Simulation summary

* Ir3S8 (R-3): r2SCAN meta-GGA closest S–S contact distance 2.13 angstrom, d_NN(Ir–S) 2.34 angstrom
* CsCu(SO4)2 (P-1): r2SCAN meta-GGA V_zz at the Cs nucleus 9.23 ×10²¹ V/m², asymmetry parameter of the electric field gradient at Cs 0.79, Cs quadrupolar coupling magnitude 0.765 MHz, highest zero-field quadrupole resonance frequency of the Cs nuclei 0.153 MHz, V_zz at the Cu nucleus -15.9 ×10²¹ V/m², asymmetry parameter of the electric field gradient at Cu 0.02
* Mn4AgS8 (F-43m): r2SCAN meta-GGA unscreened Drude plasma energy 2.05 eV, lowest volume plasmon energy E_p 20.21 eV, solar absorptance α_s (opaque) 61 %, fraction of daylight transmitted by a 10-nm-thick film 42 %, average interband dielectric loss factor ε″ over the 800–2500 nm band 11
* ordered Hg0.5Zn0.5Se (Pnma): r²SCAN + spin-orbit coupling SOC-induced valence-band spin splitting 0.00 meV, α (VB spin splitting) 0.00 eV Å, SOC-induced conduction-band spin splitting 0.00 meV, coefficient α of the linear-in-k spin splitting in the conduction band 0.00 eV Å
* ZrCoPdIn (F-43m): r2SCAN meta-GGA (remark: metallic, and in good metals electrons carry most of the heat) K/G 2.33, longitudinal sound velocity 4.99 km s⁻¹, speed of sound (transverse waves) 2.61 km s⁻¹, v_m 2.92 km s⁻¹, Θ_D 338 K, theoretical minimum κ_L 0.86 W/(m K)
* UNa2Br6 (P-3m1): r²SCAN+U electron DOS effective mass 12 mₑ, conduction-band effective DOS at room temperature 1e+21 cm⁻³, energy distance to the next-lowest conduction band with the same spin orientation 0.02 eV, energy offset to the CBM of the other spin channel 1.04 eV, effective hole mass 21 mₑ, DOS effective mass m*_DOS (holes) 10 mₑ
* ordered Ga0.25Al0.75N (Cm): GW (G0W0@r²SCAN) calculated direct band gap 5.50 eV, quasiparticle weight at the valence band maximum 0.80, QP renormalization factor Z_CBM 0.83, calculated energy gap including spin-orbit interaction 5.50 eV, calculated minimum direct band gap with spin-orbit coupling 5.50 eV [lab value: Ga0.25Al0.75N (alloy, wurtzite, P63mc): band gap = 5.25 eV (film, 300 K, deep-UV photoluminescence)]
* Zn5Ag4Mg2 (Fmmm): r2SCAN meta-GGA E_form -0.04 eV per atom
* Hf2Sc (C2/c): r2SCAN meta-GGA Hf quadrupolar coupling magnitude 953 MHz, highest zero-field quadrupole resonance frequency of the Hf nuclei 204 MHz
* FrSr2IO6 (R3): r2SCAN meta-GGA calculated direct band gap 3.12 eV, calculated energy gap including spin-orbit interaction 3.11 eV, calculated minimum direct band gap with spin-orbit coupling 3.13 eV
* CuAgOS (P21/m): r2SCAN meta-GGA electron occupation of the 3p subshell per sulfur atom 4.8, centre of gravity of the occupied S 3p states with respect to the Fermi energy -3.10 eV
* Rh4NiCo3 (I4/mmm): r2SCAN meta-GGA interband contribution to ε_2 at 0.5 eV 70, interband contribution to ε_2 at 0.75 eV 51, interband contribution to ε_2 at 1 eV 43, interband contribution to ε_2 at 1.25 eV 38, interband contribution to ε_2 at 1.5 eV 35, interband contribution to ε_2 at 2 eV 28